Computed values

According to r²SCAN, cubic manganese aluminum in #221 ((110) biaxial strain, ε = +0.8%) has a lowest zone-center optical phonon frequency (negative if imaginary) of 294.8 cm-1.
At the PET-OMAD-S (machine-learned potential) level, In4GaAs3Sb2 in R3m (+1.5% biaxial strain in the (11-20) plane) shows a lowest zone-center optical phonon frequency (negative if imaginary) of 27.15 cm-1.
At the r²SCAN level, Ga5AlP2As4 in R3 (+1.2% uniaxial strain along [1-100]) shows a lowest zone-center optical phonon frequency (negative if imaginary) of 68.33 cm-1.
At the r²SCAN level, Ba3SrAu2O4Br2 in Cm (on the lattice of Ba3SrAu2O4I2) shows a lowest zone-center optical phonon frequency (negative if imaginary) of 38.39 cm-1, an average high-frequency dielectric constant of 3.489 and an isotropically averaged refractive index n(λ → ∞) of 1.868.
According to MACE-MPA-0 (machine-learned potential), tetragonal Mo2Ag2Cu in #107 ([001] axis strained uniaxially by +1.6%) has a lowest zone-center optical phonon frequency (negative if imaginary) of 68.45 cm-1.
At the rVV10 level, rhombohedral Sc2SiGeTe6 in #146 shows a lowest zone-center optical phonon frequency (negative if imaginary) of 57.58 cm-1.
At the r²SCAN level, KRb3Sr4Bi4 in I4mm (+2.4% biaxial strain in the (001) plane) shows a lowest zone-center optical phonon frequency (negative if imaginary) of 18.60 cm-1.
At the r2SCAN+D3(BJ) level, ScZnRhO4 in Imma shows a lowest zone-center optical phonon frequency (negative if imaginary) of 124.4 cm-1.
At the AM05 level, Li2O in Fm-3m shows a lowest zone-center optical phonon frequency (negative if imaginary) of 432.1 cm-1, an average high-frequency dielectric constant of 2.880, an isotropically averaged refractive index n(λ → ∞) of 1.697 and a signed birefringence (n_ε − n_ω) of 0.000. Experiment gives Li2O (Fm-3m) an electronic permittivity of 2.68 (infrared reflectivity) and a refractive index of 1.644 (at 589.3 nm, 293 K).
According to r²SCAN, monoclinic Sr2Y2O5 in #12 (keeping the Sr2Sc2O5 lattice) has a lowest zone-center optical phonon frequency (negative if imaginary) of -122.4 cm-1.
According to BEEF-vdW, hexagonal TiMoSe4 in #187 has a lowest zone-center optical phonon frequency (negative if imaginary) of 11.58 cm-1.
At the PET-MAD-S 1.6 (machine-learned potential) level, HfTiGe2 in R-3m shows a lowest zone-center optical phonon frequency (negative if imaginary) of 154.6 cm-1.